Q: What does r2SCAN give for a (001) film of Ni8Ga2Sb (about 11 Å thick (on the ordered crystal's own axes), with Ru for the outermost Ni)?
A: The net magnetization is 0.24 μ_B/atom.

Task: estimate the PBEsol result for Fe4CoGa2 (0001) (R-3m) (17.4 Å thick film).
Answer: net magnetization 1.25 μ_B/atom

Task: estimate the optB86b-vdW result for MnCu2Al Heusler alloy (Fm-3m).
Answer: net magnetization 0.86 μ_B/atom
As measured, MnCu2Al (Fm-3m) has a saturation moment per atom of 0.95 μB (moment per Mn).

Task: estimate the LDA result for the (110) surface of CoPt3 (Pmmm) (6.6 Å film).
Answer: net magnetization 0.76 μ_B/atom

Task: estimate the HSE06 result for a (110) film of SrTiF6 (about 9 Å thick (on the ordered crystal's own axes), with H for the outermost F).
Answer: net magnetization 0.00 μ_B/atom

Task: estimate the PBEsol result for Co4PtNi2 (11-20) (R3m) (5.1 Å thick film) (remark: doubtful: the cell isn't fully relaxed).
Answer: net magnetization 1.26 μ_B/atom

Q: What does PBEsol+U give for Na2AuCoO4 (Amm2) (remark: not the ground state)?
A: The net magnetization is 0.50 μ_B/atom.

Task: estimate the r2SCAN result for FeCo3B4 (Cmc2_1).
Answer: net magnetization 0.13 μ_B/atom

Q: What does r2SCAN give for Sr2MnO3F (100) (P4/nmm) (7.6 Å thick film) (remark: not the ground state)?
A: The net magnetization is 0.57 μ_B/atom.

Task: estimate the r²SCAN+rVV10 result for Fe4Pt3Pd2 (001) (C2/m) (7.7 Å thick film).
Answer: net magnetization 1.69 μ_B/atom

Task: estimate the r2SCAN result for Fe2ZnAl (100) (I-4m2) (3.6 Å thick film).
Answer: net magnetization 1.21 μ_B/atom

Task: estimate the PBEsol+SOC result for FeCo3 (R-3m).
Answer: net magnetization 1.79 μ_B/atom